Simulation summary

| Crystal | Symmetry | Case | Method | Result | experiment |
|---|---|---|---|---|---|
| ordered W0.5Mo0.5S2 | P-6m2, No. 187 | uniaxial strain ∥ [11-20]: -2.4% | PET-OMAD-S+D3(BJ) (machine-learned potential) | cell volume per atom 16.2 Å³ per atom | - |
| Nb2Ti5C3N4 | R3m, No. 160 | - | vdW-DF-cx | N(E) within ~0.4 eV of E_F 0.344 states/eV per atom | - |
| HgNa3 | Fm-3m, No. 225 | - | PBEsol | cell volume per atom 27.3 Å³ per atom | - |
| ZrSnO3 | P4mm, No. 99 | - | HSE06@PBE | computed lowest direct band-gap energy E_dir 3.023 eV | - |
| Zn3CaO4 | Pm, No. 6 | - | PBE0@PBE | computed energy gap 3.64 eV | - |
| Hg2NBr | R3m, No. 160 | pressure: 4 GPa | PBE+D3(BJ) | lowest zone-center optical phonon frequency (negative if imaginary) 11.77 cm-1 | - |
| Ni4CoFe5 | P2/m, No. 10 | - | PBEsol | net spin moment 1.63 μ_B/atom | - |
| Ga3AlO6 | Cm | +1.6% uniaxial strain along [010] | PBE | elastic strain energy 2.068 meV/atom; σ (uniaxial, tension positive) 4.080 GPa | - |
| Bi2MnSe4 | C2/m, No. 12 | - | PBEsol | unit-cell parameter a 13.06 Å; lattice constant b 4.021 Å; length of lattice vector c 15.04 Å; mass density 7.349 g/cm³; ⟨d_NN⟩ 2.684 Å; conventional unit-cell parameter β 115.5 deg | a = 13.319, b = 4.07, c = 15.179 Å (powder, X-ray diffraction, on the paper's own axes) |
| TaTiC2 | Pmmn, No. 59 | - | r2SCAN | lowest zone-center optical phonon frequency (negative if imaginary) 121.2 cm-1 | - |
| GaZn3Ni3Sb | Amm2, No. 38 | - | WC | N(E) within ~0.2 eV of E_F 0.417 states/eV per atom | - |
| Ti3Ni3GeSi2 | P-62m | - | PBEsol | N(E) within ~0.2 eV of E_F 0.617 states/eV per atom | - |
| CoCl2 | - | freestanding sheet | PBE+U | net spin moment 1.00 μ_B/atom | - |
| Pb4CdSe5 | I4/mmm | - | PBEsol | cell volume per atom 27.4 Å³ per atom | - |
| L12 Pt3Ag | Pm-3m | +1.5% biaxial strain in the (110) plane | r2SCAN | lowest zone-center optical phonon frequency (negative if imaginary) 113.6 cm-1 | - |
| face-centered tetragonal In | - | - | rev-vdW-DF2 | N(E) within ~0.2 eV of E_F 0.454 states/eV per atom; average Fermi velocity 14.31 10⁵ m/s | - |